DFT results

Crystal & Space group & Case & Method & Remark & Result & experimental value \\
\hline
TaNbW$_{5}$Mo & R3m & - & SevenNet-l3i5 (machine-learned potential) & - & elastic tensor component C$_{44}$ 68.96 GPa; Poisson's ratio (Hill) 0.381; polycrystalline longitudinal sound velocity 4.750 km/s; polycrystalline transverse sound velocity 2.087 km/s; Debye temperature from elastic constants 275.4 K & - \\
Ni2AuIn3 & Cmmm & -1% uniaxial strain along [010] & GGA-PBE & - & theoretical band gap 0.00 eV & - \\
CdCl$_{2}$ & P4$_{2}$/mnm & - & WC & - & theoretical band gap 2.46 eV & CdCl2 (R-3m): band gap = 6.4 eV (single crystal, near-normal-incidence reflectance) \\
CaHfCo5Ni5 & Cmm2 & - & LDA & - & mean atomic volume 12.2 A^3/atom & - \\
H$_{2}$TaNbSe$_{6}$ & R3 & - & LDA & - & electronic density of states near the Fermi level (within about 0.2 eV) 0.304 states/eV per atom & - \\
V2InC & P63/mmc & +3% uniaxial strain along [1-100] & MACE-MPA-0 (machine-learned potential) & - & strain energy 7.941 meV atom⁻¹; uniaxial stress (tension positive) 6.225 GPa & - \\
InS & - & two-dimensional structure, uniaxial strain ε$_{yy}$ = +1.6%, y in-plane and ⊥ shortest lattice vector & LDA & doubtful & directional harmonic mean hole mass ⟨1/m$_{h}$*⟩⁻¹ 3.765 m_e & - \\
LaYAl$_{2}$O$_{6}$ & I$\bar{4}$2m & - & r²SCAN & - & a-axis length 5.272 Å; lattice constant c 7.549 Å; density 5.980 g/cm³; average nearest-neighbour interatomic distance 1.998 Å & - \\